Crystal & Space group & Case & Method & Remark & Result & experiment \\
\hline
LaAlSb2S6 & No. 160 & - & LDA & - & formation energy from the elements -0.89 eV per atom & - \\
Mn4Rh4Bi3Sb & No. 215 & - & PBEsol & - & bulk elastic modulus 115 GPa & - \\
SrCuSn3 & No. 107 & - & r2SCAN & - & product of resistivity and electron mean free path along the c direction 68.27 10⁻¹⁶ Ω m² & - \\
MgSn2 & C2/m & - & r2SCAN & - & density of electronic states g(E) within roughly 0.2 eV on either side of the Fermi level 0.494 states/eV per atom; average electron speed at the Fermi level 11.21 10⁵ m/s; free-carrier plasma energy averaged over all directions 9.463 eV; ρ_0λ averaged over transport directions 7.636 10⁻¹⁶ Ω m² & - \\
Pd4Al7In & No. 215 & - & PET-OMAD-S (machine-learned potential) & - & mean atomic volume 17.5 Å3/atom & - \\
TaNbCu3Ag3 & No. 99 & - & r2SCAN & - & lowest optical-branch frequency at the BZ center (negative for an imaginary mode) 36.36 cm^-1 & - \\
Co4Ni3Pt3Cu2 & No. 139 & - & PBEsol & - & mean atomic volume 11.8 Å3/atom & - \\
SnSi2Ge3 & P3m1 & - & GFN1-xTB (tight binding) & - & isotropic shear modulus μ (Hill approximation) 30.86 GPa; modulus of elasticity (Hill average) 80.72 GPa; C11 113.8 GPa; C12 50.11 GPa; C13 42.15 GPa; C33 134.0 GPa & - \\
Na2ZnSiS4 & I-4 & - & SCAN+rVV10 & - & mean atomic volume 21.4 Å3/atom & - \\
Li2MgCdBiSb & Pmm2 & +1.8% shear strain between [001] and [100] & HSE06 & without LO-TO splitting & highest optical phonon frequency at Γ 312 cm^-1 & - \\
rhombohedral perovskite KNbO3 & - & - & r2SCAN & without LO-TO splitting & highest optical phonon frequency at Γ 591 cm^-1 & highest zone-centre phonon = 600 cm⁻¹ (A1(TO) frequency) \\
SrZn2 & P6/mmm & - & BEEF-vdW & - & formation energy from the elements -0.28 eV per atom & - \\
La2Cu & No. 58 & - & MACE-MPA-0 (machine-learned potential) & - & highest zone-center phonon frequency of the computed cell 130.9 cm^-1 & - \\
WNb2VC4 & No. 25 & - & PBEsol & - & bulk elastic modulus 313 GPa & - \\
Cd3Sc3Bi3SeS2 & No. 8 & - & HSE06 & - & mass density 5.360 g/cm3; mean nearest-neighbour distance 2.634 angstrom; lattice parameter a 7.762 angstrom; lattice constant b 13.45 angstrom; c lattice constant 7.810 angstrom; angle between the a and c axes of the conventional cell 109.3 deg & - \\
CdAl2S4 & No. 111 & - & HSE03 & - & calculated direct band gap 3.364 eV & CdAl2S4 (tetragonal, I-4): band gap = 4.2 eV (approximate) \\
KSnF3 & No. 11 & - & r2SCAN & doubtful & direction-averaged hole mass m_h (harmonic mean) 2.366 m₀ & - \\
CrFeCoSn & No. 216 & - & r2SCAN & doubtful: the cells may be in different spin or electronic states, so their differences needn't come from the stated change & mean atomic volume 14.5 Å3/atom & - \\
YAlI4 & No. 12 & - & rVV10 & - & direction-averaged hole mass m_h (harmonic mean) 0.419 m₀; isotropic shear modulus μ (Hill approximation) 8.04 GPa; modulus of elasticity (Hill average) 20.36 GPa; Poisson's ratio (Voigt–Reuss–Hill average) 0.267 & - \\
alpha-Sn & No. 227 & -1% (111) biaxial strain & r2SCAN & - & lattice parameter a 6.536 angstrom; mass density 5.650 g/cm3; mean nearest-neighbour distance 2.827 angstrom; shortest Sn–neighbor distance in the first coordination shell 2.827 angstrom; distance from Sn to its farthest first-shell neighbor 2.840 angstrom; lattice strain Δd/d_0 of the (111) planes 0.510 % & unstrained Sn (alpha, Fd-3m): a = 6.47 Å (286 K); unstrained Sn (gray, cubic, Fd-3m): density = 5.769 g/cm³ (298 K) \\
K2LaYTe4 & P2/m & - & r2SCAN & - & direction-averaged hole mass m_h (harmonic mean) 0.446 m₀; highest zone-center phonon frequency of the computed cell 166.8 cm^-1 & - \\
Sc2YAl2N5 & No. 160 & - & r2SCAN & - & lowest optical-branch frequency at the BZ center (negative for an imaginary mode) 113.2 cm^-1 & - \\
Zr2Pt2GeC & R3m & - & r2SCAN & - & direction-averaged hole mass m_h (harmonic mean) 0.240 m₀ & - \\
Zn4S3Te & No. 160 & - & vdW-DF3-opt1 & doubtful: the gap is so narrow that the bands may be crossed or inverted & calculated band gap 0.08 eV & - \\
MgZnS2 & P-4m2 & -1% biaxial strain in the (001) plane & PBEsol on HSE06 bands + SOC & - & mean mobility of electrons over crystal directions at 300 K 311.1 cm²/Vs; mean electron mobility in the plane of strain at 300 K 312.7 cm²/Vs; μ_e at 300 K (⊥ strained plane) 308.1 cm²/Vs; isotropically averaged hole mobility (T = 300 K) 23.10 cm²/Vs; mean in-plane hole mobility at 300 K (plane of strain) 25.14 cm²/Vs; hole drift mobility perpendicular to the plane of strain (T = 300 K) 19.02 cm²/Vs & - \\
Ti3Mo3PtAl & No. 146 & - & PET-MAD-S 1.6 (machine-learned potential) & - & isotropic shear modulus μ (Hill approximation) 85.60 GPa; modulus of elasticity (Hill average) 221.5 GPa; C11 287.6 GPa; C12 116.8 GPa; C13 130.4 GPa; C33 279.4 GPa & - \\
InN & - & uniaxial strain ε = -1.6% along [11-20] & PBE0 & - & calculated band gap 1.33 eV & unstrained InN (P63mc): band gap = 0.7 eV (300 K, direct) \\
Sr2YLaIr & No. 123 & - & r2SCAN & - & mass density 5.070 g/cm3; mean nearest-neighbour distance 3.099 angstrom; lattice parameter a 5.964 angstrom; c lattice constant 5.481 angstrom; mean distance between the yttrium site and the 12 closest atoms 4.106 angstrom & - \\
La3YSc2Se3S3 & No. 8 & - & LDA & - & density of electronic states g(E) within roughly 0.4 eV on either side of the Fermi level 0.519 states/eV per atom & - \\
Cd2SSe & No. 156 & - & SCAN & doubtful: it includes the strain energy of another functional's geometry & formation energy from the elements -0.74 eV per atom & - \\
TaAu & No. 67 & - & SCAN+rVV10 & - & mean atomic volume 17.0 Å3/atom & - \\
Ti2InSi & No. 123 & - & RPA@r2SCAN & - & formation energy from the elements -0.34 eV per atom & - \\